Simulation summary

Formula	Symmetry	Case	Method	Remark	Result	experiment
Cu2HgGeSeTe3	Cm	+1.2% biaxial strain in the (001) plane	DFT-PBEsol	-	DOS near E_F (about ±0.2 eV) 0.080 states/eV per atom; strain energy per atom 1.306 meV/atom; average in-plane normal stress (+ tensile, − compressive) 0.678 GPa	-
As6BGa2In3	P3m1	-	SG4	-	cell volume per atom 24 Å3/atom	-
ordered Pd2Al1.5Ga1.5	Pc	-	DFT-PBEsol	-	DOS near E_F (about ±0.4 eV) 0.255 states/eV per atom; total energy with respect to the P2/c-ordered phase 5.321 meV/atom	-
ordered Mg0.5Cd0.5SnO2	Pmm2	-	rev-vdW-DF2	without LO-TO splitting	highest Γ-point phonon frequency 585 cm^-1	-
Ti2ZnGa3	Cmmm	-1% uniaxial strain along [100]	DFT-HSE06	-	DOS near E_F (about ±0.2 eV) 0.307 states/eV per atom	-
Au2Mo2O7	P-1	at the lattice parameters of Ag2Mo2O7	DFT-HSE06	doubtful: a control may not isolate what it is meant to, or may not be quite as described	calculated smallest valence-to-conduction band gap at the same k-point 2.452 eV	-
KNaRbSb	P-6m2	-	DSH+SOC	-	calculated smallest valence-to-conduction band gap at the same k-point 1.119 eV	-
chalcopyrite-type zinc tin diphosphide	-	-1% isotropic strain within the (001) plane	PET-MAD-S 1.6 (machine-learned potential)	-	cell volume per atom 22 Å3/atom	-
ordered KInI0.5Br2.5	P1	-	DFT-r2SCAN	-	formation energy from the elements -1.4 eV per atom	-
Co2N	Pbcn	-	HSE03	-	calculated band gap 0.0 eV	-
As2B3InN2	Pmm2	-	GW (G0W0 from r²SCAN)	-	calculated smallest valence-to-conduction band gap at the same k-point 0.607 eV	-
manganese(III) bromide	R-3	ferromagnetic (10-10) sheets with alternating magnetization	vdW-DF-cx	-	net magnetic moment μ 0.0 μ_B/atom	-
Cu2Ni3Pt	P-3m1	-	DFT-r2SCAN	-	calculated band gap 0.0 eV	-
zinc(II) sulfide	P63mc	-	DFT-HSE06	-	calculated smallest valence-to-conduction band gap at the same k-point 3.403 eV	ZnS (sphalerite, F-43m): band gap 3.6 eV
GaAl6BN8	P3m1	on the lattice of InAl6BN8	rev-vdW-DF2	-	hole effective mass (harmonic mean over directions) 0.736 m₀	-
Ga2Pu	P6/mmm	+1.5% isotropic strain within the (11-20) plane	DFT-r2SCAN	-	DOS near E_F (about ±0.2 eV) 0.983 states/eV per atom; ⟨v_F⟩ 2.377 10⁵ m/s; spin polarization near E_F 47.57 %; largest on-site spin moment 5.335 μ_B; strain energy per atom 3.207 meV/atom; average in-plane normal stress (+ tensile, − compressive) 1.942 GPa	-
Sc5Ag4Al	P4/mmm	+1.5% biaxial strain in the (100) plane, other dimensions held	DFT-HSE06	-	DOS near E_F (about ±0.2 eV) 0.541 states/eV per atom; strain energy per atom 4.845 meV/atom; average in-plane normal stress (+ tensile, − compressive) 2.558 GPa	-
molybdenum(VI) fluoride	P-31m	pressurized to 0.5 GPa	r²SCAN+D3(BJ)	-	calculated band gap 4.4 eV	-
Be7MgS5Se3	P3m1	-	HSE06+BSE	-	reflectance R at λ = 589 nm 17.43 %; index of refraction n for 589 nm light 2.433	-
AuNiO2	C2/c	-	DFT-r2SCAN	-	cell volume per atom 12 Å3/atom	-
CaBi2SiO6	R3	-	DFT (LDA)	-	calculated band gap 2.5 eV	-
Lu3Ni2Pd	P4/mmm	-	DFT-r2SCAN	-	DOS near E_F (about ±0.2 eV) 0.538 states/eV per atom	-
Ca6HfS8	Fm-3m	-	DFT (LDA)	doubtful: it includes the strain energy of another functional's geometry	formation energy from the elements -2.2 eV per atom	-
Eu3Sn2Se2Te3	C2/m	-	DFT-r2SCAN	-	net magnetic moment μ 2.1 μ_B/atom	-
CaN2Sn	P4/nmm	-	MGGAC	doubtful	hole effective mass (harmonic mean over directions) 0.688 m₀	-
Cs3KRb2Se6	Imm2	-	B1WC	-	calculated band gap 2.4 eV	-
Ba2In2O5	Ima2	+1% uniaxial strain along [010]	DFT-r2SCAN	-	calculated band gap 1.4 eV	Ba2In2O5 (Ima2): optical gap 2.94 eV (at an unstated temperature, by diffuse reflectance spectroscopy, on a polycrystal)
Al3Hf3PdRh2	P-62m	-3% isotropic strain within the (0001) plane	DFT-PBEsol	doubtful	strain energy per atom 14.53 meV/atom	-
BCrO4	I-4	-	r²SCAN-L	doubtful	hole effective mass (harmonic mean over directions) 4.124 m₀	-
ordered In0.25Ga0.75P	P3m1	-	PET-MAD-S 1.6 (machine-learned potential)	-	formation energy from the elements -0.4 eV per atom	-
CrF6Pb	R-3	-	PET-OMat-S (machine-learned potential)	-	Hill shear modulus 9.88 GPa; Young's modulus (Voigt–Reuss–Hill average) 22.01 GPa; elastic stiffness constant C11 21.88 GPa; elastic stiffness constant C12 -5.35 GPa; elastic stiffness constant C13 8.10 GPa; elastic stiffness constant C33 30.89 GPa	-
β-cristobalite silicon dioxide	I-42d	+2.4% isotropic strain within the (100) plane	DFT-HSE06	doubtful: two programs disagree under PBEsol	hole effective mass (harmonic mean over directions) 1.991 m₀	-